{"formula": "LiLuO2", "sg": "I41/amd", "case": "(110)-plane biaxial strain: +1.5%", "xc": "AM05", "volume [Å^3/atom]": 12.1}
{"formula": "Cr4Fe2AlGa", "sg": "Pmmn", "case": "-2% biaxial strain in the (010) plane", "xc": "PET-OMAD-S (machine-learned potential)", "volume [Å^3/atom]": 11.0}
{"formula": "BaRu2Ge2", "sg": "Fddd", "case": "(010)-plane biaxial strain: +3%", "xc": "GGA-PBEsol", "volume [Å^3/atom]": 21.8}
{"formula": "Co3Cu", "sg": "P-6m2", "case": "(0001)-plane biaxial strain: +1.6%", "xc": "GGA-PBEsol", "volume [Å^3/atom]": 10.8}
{"formula": "In3Ga3AsN5", "sg": "Pm", "xc": "r2SCAN+D3(BJ)", "volume [Å^3/atom]": 15.4}
{"formula": "NbAgGe2", "sg": "P4/nmm", "xc": "BEEF-vdW", "volume [Å^3/atom]": 17.3}
{"formula": "MgZrPdCd", "sg": "F-43m", "xc": "GGA-PBEsol", "volume [Å^3/atom]": 18.4}
{"formula": "SiSn", "sg": "P-3m1", "case": "+1% [11-20] uniaxial strain", "xc": "GFN1-xTB (tight binding)", "volume [Å^3/atom]": 27.5}
{"formula": "Ag2CdGeSe3Te", "sg": "Cm", "case": "-0.5% [100] uniaxial strain", "xc": "SOGGA", "volume [Å^3/atom]": 26.6}
{"formula": "MnBiO3", "sg": "Pm-3m", "xc": "LDA", "volume [Å^3/atom]": 11.2}
{"formula": "GaAl3P2As2", "sg": "C2", "xc": "HSE", "volume [Å^3/atom]": 21.6}
{"formula": "BaPtNiAl5", "sg": "Imm2", "xc": "BEEF-vdW", "volume [Å^3/atom]": 19.3}
{"formula": "NiPt6In", "sg": "P4/mmm", "case": "(100)-plane biaxial strain: +1%", "xc": "r²SCAN", "volume [Å^3/atom]": 15.3}
{"formula": "In2Al2PAs3", "sg": "Cmm2", "case": "(001)-plane biaxial strain: -1.5%", "xc": "r²SCAN", "volume [Å^3/atom]": 24.4}
{"formula": "ZrCo5Al2", "sg": "R-3m", "xc": "MACE-MPA-0 (machine-learned potential)", "volume [Å^3/atom]": 12.7}
{"formula": "TiV2Ga3", "sg": "Cmmm", "xc": "HSE", "volume [Å^3/atom]": 14.3}
{"formula": "A15 Nb3Al", "sg": "Pm-3n", "xc": "GGA-PBEsol", "volume [Å^3/atom]": 17.0}
{"formula": "C4H8N10O8", "sg": "P-1", "case": "(010)-plane biaxial strain: +0.8%", "xc": "r2SCAN+rVV10", "volume [Å^3/atom]": 9.4, "observed": "unstrained C4H8N10O8 (P-1): volume 9.79 Å³/atom (296 K, diffraction)"}
{"formula": "GeO2", "sg": "I4/m", "xc": "GGA-PBEsol", "volume [Å^3/atom]": 11.5, "observed": "GeO2 (P42/mnm): volume 9.26 Å³/atom (diffraction)"}
{"formula": "trirutile-type MgTa2O6", "case": "+3% [110] uniaxial strain", "xc": "PET-OMat-S (machine-learned potential)", "volume [Å^3/atom]": 12.0, "observed": "unstrained MgTa2O6 (P42/mnm): volume 11.38 Å³/atom (diffraction)"}
{"formula": "SrZnBiSb", "sg": "I4/mmm", "xc": "GGA-PBEsol", "volume [Å^3/atom]": 27.7}
{"formula": "CdSn4Se5", "sg": "I4/m", "case": "at 3 GPa", "xc": "PET-MAD-S 1.6 (machine-learned potential)", "volume [Å^3/atom]": 25.2}
{"formula": "PbSi4C3Ge2", "sg": "Imm2", "xc": "LDA", "volume [Å^3/atom]": 15.9}
{"formula": "Ti3Ni2Cu", "sg": "P-3m1", "xc": "EAM (force field)", "volume [Å^3/atom]": 14.3}